Calculated properties

r2SCAN gives Zr2TlN MAX phase a ΔE_f of -1.12 eV atom⁻¹.

r2SCAN gives scandium nickel tin hydride (ScNi4SnH) (F-43m) a calculated band-gap energy of 0.00 eV.

PET-MAD, anharmonic (SCPH) (on a structure that the potential relaxed and DFT didn't) gives lithium tin fluoride (Li2SnF4) (C2/m) (temperature: 300) a static frequency of the softest supercell mode at 300 K from SCPH with an MLIP of 26 cm^-1, a static-limit frequency of the lowest-lying mode that doubles the unit cell, from SCPH at 300 K with a machine-learned force field of 31 cm^-1, a static SCPH frequency of the lowest zone-center optical mode (when polar) at 300 K using an MLIP of 56 cm^-1, a degree of anharmonicity σ at 300 K from SCPH with a machine-learning potential of 0.35, a MLIP-based SCPH lattice vibrational free energy at 300 K of 13.1 meV/atom and a dynamical stabilization temperature (SCPH, machine-learned potential) of 0.0 K.

HSE06 gives Na2ZnGeSe4 (I-4) a calculated band-gap energy of 2.64 eV.

rev-vdW-DF2 gives TlPbF3 (R3c) a mass density of 7.71 g/cc.

HSE06 gives lead platinum oxide (PbPtO2) (Imma) a calculated min. direct gap of 0.87 eV.

r2SCAN gives Tl3Cu2Se3 (P3m1) an average volume per atom of 25.5 A^3/atom.

r2SCAN gives Ba3Cu2Sc2O5S2 (I4/mmm) (remark: without LO-TO splitting) a highest Γ-point phonon frequency of 716 cm^-1.

r2SCAN predicts that hafnium tantalum oxide (HfTa10O25) (P-4m2) (wavelength: 633, thickness: 10) has a CIELAB red–green component of 29, a b* of 7, a C* of 30, a planar-surface α_s of 67 %, a luminous transmittance in daylight (10 nm film) of 94 % and a spectral bandwidth of optical hyperbolicity of 0.96 eV.

r2SCAN+D4 predicts that Te2Cl (Cmcm) has a magnetic moment per atom of 0.00 μ_B/atom.

r2SCAN gives sodium silver tin oxide (Na3AgSn2O6) (C2/m) a modulus of rigidity (G) of 51 GPa and a Young's modulus of 130 GPa.

r2SCAN+D4 gives bismuth cadmium sulfide (Bi2CdS4) (C2/m) an effective mass of electrons of 0.32 m0.

r2SCAN gives Na3AuTe2 (Ibam) an optical dielectric constant calculated with r2SCAN of 4.75.

r2SCAN gives zirconium niobium selenide (Zr3Nb5Se) (Cmcm) a calculated band-gap energy of 0.00 eV.

r2SCAN gives Ca2CSb (I4/mmm) a calculated band-gap energy of 0.70 eV.

r2SCAN gives Cs2GeO3 (Cmcm) a ΔE_f of -1.86 eV atom⁻¹.

r2SCAN, Reuss's bound at 300 K gives Na3Y(BO3)2 (P2_12_12_1) a bulk modulus in the Reuss approximation at T = 300 K from the r2SCAN meta-GGA of 63 GPa.

r2SCAN+D4 predicts that NbSeBr (R3m) has a calculated min. direct gap of 0.76 eV.

Experimentally, SrHgGeSe4 (Ama2) has a band gap of 2.42 eV (powder). G0W0 with spin-orbit coupling gives SrHgGeSe4 (Ama2) a calculated band-gap energy of 2.30 eV.

PBEsol predicts that the Pt-Cu-Be compound PtCuBe2 (P4/mmm) has a mass density of 10.95 g/cc and a density of states at the Fermi level of 0.31 per eV per atom.

r2SCAN+rVV10 predicts that NaB2N2 (P2_1) has a mass density of 1.42 g/cc, a cohesive energy (E_coh) of 5.71 eV atom⁻¹ and a density of states at the Fermi level of 0.101 per eV per atom.

r2SCAN predicts that holmium palladium germanide (HoPd5Ge) (P4/mmm) has a ΔE_f of -0.68 eV atom⁻¹.

Experimentally, SnO2 (P42/mnm) has an ionisation energy of 7.9 eV and an electron affinity of 4.3 eV. G₀W₀@r2SCAN, with the vacuum from r2SCAN predicts that the (110) rutile SnO2 surface (P4_2/mnm) has a quasiparticle ionisation energy (IE) from G_0W_0 of 9.56 eV and an EA (G0W0) of 6.26 eV.

r2SCAN+U gives lithium cobalt fluoride (LiCoF4) (P2_1/c) a mass density of 3.69 g/cc and a ΔE vs. competing phases of -21 meV/atom.

When Ca(ClO2)2 (phase not stated) is measured, the formation enthalpy is -162.1 kcal/mol (298 K). r2SCAN gives Ca(ClO2)2 (C2/m) a ΔE_f of -0.87 eV atom⁻¹.

r2SCAN+rVV10 with independent particles and HSE06's gap, at long wavelengths predicts that Sr3InRhO6 (R-3c) has an IPA birefringence Δn(0) in the static limit of 0.136 and a static refractive index in the independent-particle approximation of 2.08.

PBEsol, Reuss's bound at 300 K predicts that CsCl-type MgRh (Pm-3m) has a PBEsol Reuss bulk modulus K_R at 300 K of 120.9 GPa.

r2SCAN+D4 predicts that Li2CN2 (I4/mmm) has a minimum optical vibrational frequency of 290 cm^-1, a highest phonon frequency at Γ with the non-analytical term correction of 2223 cm^-1, a total bandwidth of hyperbolic dispersion of 291 cm^-1 and a wavenumber of the lowest infrared-active vibration of 405 cm^-1.

isotropic Eliashberg theory in PBEsol gives Y4SiSb2Br (I4/mmm) an isotropic Eliashberg T_c of 0.0 K.

r2SCAN+rVV10 gives rubidium palladium arsenide (RbPd2As2) (C2/m) an average volume per atom of 24.4 A^3/atom.

r2SCAN+rVV10 gives calcium mercury platinum oxide (CaHg2Pt3O6) (P-3m1) an average volume per atom of 14.6 A^3/atom.

When FeP2 (Pnnm) is measured, the density is 5.07 g/cm³ (X-ray). r2SCAN+rVV10 predicts that marcasite-type FeP2 has a mass density of 5.22 g/cc, a ΔE vs. competing phases of -43 meV/atom and a cohesive energy (E_coh) of 4.47 eV atom⁻¹.